## 8H-ZnS in P6_3mc, biaxially strained by +1.6% in the (0001) plane, cell otherwise fixed
GGA-PBE results
electron effective mass: 0.16 m₀
lab value: unstrained ZnS (phase not stated): electron mass 0.28 m_e (at Γ)

## GaNbO4 in P-4m2
GGA-PBEsol results
atomic volume: 10.2 Å³ per atom
lab value: GaNbO4 (C2): volume 12.59 Å³/atom (diffraction)

## Al2AsSb in P3m1
SevenNet-0 (machine-learned potential) results
bulk modulus K: 56 GPa

## InPS4 in I-4
LDA results
electron effective mass: 0.41 m₀

## MnFeCoIn in F-43m
GGA-PBEsol results
remark: doubtful
theoretical density: 9.098 g/cm³

## Y2Cl3 in C2/m, biaxially strained by +3.6% in the (001) plane, cell otherwise fixed
GGA-PBE results
remark: doubtful
hole effective mass mh* harmonically averaged over directions: 2.908 m₀

## Zr6NiZn in Pm-3, -0.8% uniaxial strain along [111]
GGA-PBEsol results
atomic volume: 19.4 Å³ per atom

## MnFe4Pt5 in P2/m
GGA-PBEsol results
remark: not the ground state
E_form: -0.20 eV/atom

## rutile MgF2 in P42/mnm, at 7.5 GPa
r²SCAN results
melting temperature: 1851 K
lab value: MgF2 (P42/mnm) at ambient pressure: melting point 1266 °C

## Ti2NbVO8 in Pmmm
SevenNet-0 (machine-learned potential) results
atomic volume: 11.1 Å³ per atom

## MnNbSi2 in P2_1
r²SCAN results
remark: doubtful: it includes the strain energy of another functional's geometry
E_form: -0.28 eV/atom

## In4GaAl2As7 in R3m
MACE-MPA-0 (machine-learned potential) results
E_form: -0.30 eV/atom

## CoNiSi4 in R-3m, biaxially strained by +3% in the (0001) plane, cell otherwise fixed
PW91 results
density of states within about 0.2 eV of the Fermi energy: 0.216 states/eV per atom

## SnSi2CGe2 in I-4m2, +1.6% biaxial strain in the (001) plane
GGA-PBEsol results
a: 3.740 Å
c: 16.44 Å
theoretical density: 4.798 g/cm³
mean nearest-neighbour (NN) spacing: 2.255 Å
shortest C nearest-neighbour distance: 2.084 Å
longest C bond length in the first coordination shell: 2.084 Å

## NaSbF6 in Fm-3m
MACE-MPA-0 (machine-learned potential) results
atomic volume: 20.1 Å³ per atom
lab value: volume 17.13 Å³/atom (diffraction)

## Ti2Fe3Ga in P6_3/mmc, with the lattice vectors of Zr2Fe3Ga
GGA-PBEsol results
remark: doubtful
magnetization M: 0.58 μB/atom

## InTaN2O in C2/m, pressure: 12 GPa
GLLB-SC results
computed smallest direct gap: 2.004 eV

## Sc2V2GeSi in P4mm, +1% uniaxial strain parallel to [100]
GGA-PBEsol results
magnetization M: 0.12 μB/atom

## RuIrO4 in Cmmm, -0.75% biaxial strain in the (100) plane
vdW-DF2 results
density of states within about 0.2 eV of the Fermi energy: 0.516 states/eV per atom
energy difference ΔE with respect to the unstrained lattice: 2.264 meV atom⁻¹
average of the two in-plane principal stresses (tension taken as positive): -4.359 GPa

## Sr2HgB2O6 in R-3m, ε_biax = -1% in the (0001) plane
r²SCAN results
electron effective mass: 0.38 m₀

## Rh3Se8 in R-3
MACE-MPA-0 (machine-learned potential) results
atomic volume: 20.3 Å³ per atom
lab value: volume 19.29 Å³/atom (diffraction)

## HgPbSe2 in P4/mmm, with the lattice vectors of HgPbS2
vdW-DF2 results
wavenumber of the lowest-lying optical phonon at the Brillouin zone centre (negative if imaginary): 21.58 cm⁻¹

## Fe4P in Pm-3m
GGA-PBE results
density of states within about 0.2 eV of the Fermi energy: 1.009 states/eV per atom
degree of spin polarisation around EF: -67.78 %
maximum spin magnetic moment on a single atom: 3.218 Bohr magnetons

## SrPbTi2O6 in I-42m, +1% biaxial strain in the (001) plane, other dimensions held
GGA-PBEsol results
energy difference ΔE with respect to the unstrained lattice: 2.708 meV atom⁻¹
average of the two in-plane principal stresses (tension taken as positive): 3.992 GPa